Experiment gives unstrained Ga2O3 (C2/m) a volume of 10.44 Å³/atom (273 K, diffraction). According to GFN1-xTB (tight binding), β-Ga2O3 (+2% uniaxial deformation along [010]) has a cell volume per atom of 11.3 Å^3/atom.